DFT results

[PBE+D3(BJ)] MoVS4 (space group P-3m1): density of states N(E) averaged over approximately EF ± 0.4 eV = 0.267 states/eV per atom, spin polarisation near the Fermi level = -19.07 %, maximum site-projected spin moment = 0.712 μB
[PET-OMat-S (machine-learned potential)] TlRbNiF4 (space group I4mm): elastic modulus C44 = 8.67 GPa
[PET-OMat-S (machine-learned potential)] Ag3Pd3Sn2 (space group Pmm2): lowest q = 0 optical phonon frequency ν_opt (minus sign if imaginary) = 68.84 cm^-1
[rigid-ion Morse (force field)] Ba2ZrSnO6 (space group P4/mmm) (remark: without LO-TO splitting): ω_max(Γ) = 839 cm^-1
[DFT (PBE)] Zr6CN3 (space group R3), uniaxial strain ∥ [0001]: +0.75%: volume = 14.8 Å^3/atom
[DFT (PBE)] ScFe2Ge2 (space group Pbcm): E_form = -0.46 eV atom⁻¹
[DFT-LDA] CsBaBr3 (space group Pnma) (remark: doubtful): hole effective mass mh* harmonically averaged over directions = 1.116 m₀
[DFT (PBEsol)] Ta4MoC5 (space group R-3m): density of states N(E) averaged over approximately EF ± 0.2 eV = 0.360 states/eV per atom
[r2SCAN meta-GGA] Zn3HgS2Se2 (space group Cm): me* = 0.12 m₀
[PET-OMat-S+D3(BJ) (machine-learned potential)] Cd3ZnS3Se (space group R3m): incompressibility = 60 GPa
[DFT-LDA] Ti2B (space group Fd-3m): E_form = -0.25 eV atom⁻¹
[DFT (PBE)] NbTiCSi (space group P4/mmm), at 4.5 GPa: length of lattice vector a = 3.321 Å, cell length c = 4.850 Å, ρ_calc = 5.615 g/cm^3, average nearest-neighbour interatomic distance = 2.348 Å, shortest center-to-vertex distance in the Si coordination polyhedron = 2.348 Å, longest center-to-vertex distance in the Si coordination polyhedron = 2.425 Å
[SevenNet-l3i5 (machine-learned potential)] MgHf2O5 (space group Cmcm): G_Hill = 63.49 GPa, VRH Young's modulus = 166.8 GPa, Poisson's ratio from the Hill-averaged bulk and shear moduli = 0.314, vL (polycrystal) = 5.735 km/s, polycrystalline transverse sound velocity = 2.989 km/s, ΘD (elastic) = 418.4 K
[DFT-LDA] PbHgSe2 (space group P3m1) (remark: doubtful: it includes the strain energy of another functional's geometry): E_form = -0.22 eV atom⁻¹
[PBE+D3(BJ)] ReMo3S8 (space group Imm2): density of states N(E) averaged over approximately EF ± 0.4 eV = 0.241 states/eV per atom
[r2SCAN meta-GGA] K2BaMgP2O8 (space group P-3m1), -0.5% equibiaxial strain in (0001): volume = 13.0 Å^3/atom
[WC] BiTaO4 (bismuth orthotantalate) (space group P-4m2): theoretical direct gap Eg,dir = 1.289 eV [experiment: BiTaO4 (P-1): band gap 2.77 eV (powder, UV-visible diffuse reflectance)]
[DFT (PBEsol)] Ni2SeO (space group P4/mmm), at 7.5 GPa (remark: doubtful): maximum site-projected spin moment = 0.000 μB
[DFT (PBE)] SnO2 (space group C2/m): Sn-site bond distance averaged over the first neighbor shell = 2.087 Å
[DFT (PBE)] TaNb3N4 (space group Pm), [010] axis strained by +1%, remaining dimensions unchanged: density of states N(E) averaged over approximately EF ± 0.2 eV = 0.302 states/eV per atom
[r2SCAN meta-GGA] GaCu2Zn (space group P4/mmm): density of states N(E) averaged over approximately EF ± 0.2 eV = 0.236 states/eV per atom, mean carrier speed at the Fermi energy = 12.07 10⁵ m/s
[PBE+D3] zinc-blende GaP (space group F-43m): theoretical band gap = 1.66 eV [experiment: band gap 2.34 eV (zinc blende, 10 K)]
[DFT-LDA] NiPS3 (nickel thiophosphate) (space group C2/m), +1% equibiaxial strain in (001) (remark: doubtful: the gap is so narrow that the bands may be crossed or inverted): theoretical band gap = 0.09 eV [experiment: unstrained NiPS3 (C2/m): band gap 1.6 eV]
[DFT (PBEsol)] Fe2Co2PtNi (space group P4/mmm): density of states N(E) averaged over approximately EF ± 0.2 eV = 0.920 states/eV per atom, spin polarisation near the Fermi level = -65.32 %, maximum site-projected spin moment = 2.776 μB
[DFT (PBE)] PbSi5C6 (space group P3m1) (remark: doubtful: it includes the strain energy of another functional's geometry): E_form = 0.17 eV atom⁻¹
[DFT-LDA] InScO3 (space group R3c), under an applied pressure of 15 GPa: me* = 0.42 m₀
[MACE-MPA-0+D3(BJ) (machine-learned potential)] Ga2TeSe (space group R3m), -1.5% biaxial strain in the (0001) plane, other dimensions held: strain energy per atom = 3.678 meV/atom, average in-plane stress (tensile positive) = -1.506 GPa
[revPBE] Ba2BiTaO6 (space group Pmm2): E_form = -2.31 eV atom⁻¹
[DFT (PBE)] Eu2STe (space group P4/mmm), uniaxial strain ∥ [001]: -1%: magnetic moment per atom = 3.49 μB per atom
[PET-OMat-S+D3(BJ) (machine-learned potential)] W3MoS8 (space group P-6m2), +1.2% biaxial strain in the (0001) plane: strain energy per atom = 4.191 meV/atom, average in-plane stress (tensile positive) = 3.127 GPa
[DFT (PBE)] LuGa2AlO6 (space group Cm): E_form = -2.52 eV atom⁻¹
[r²SCAN+D4] AlGaSb2 (space group P-4m2): lowest q = 0 optical phonon frequency ν_opt (minus sign if imaginary) = 72.95 cm^-1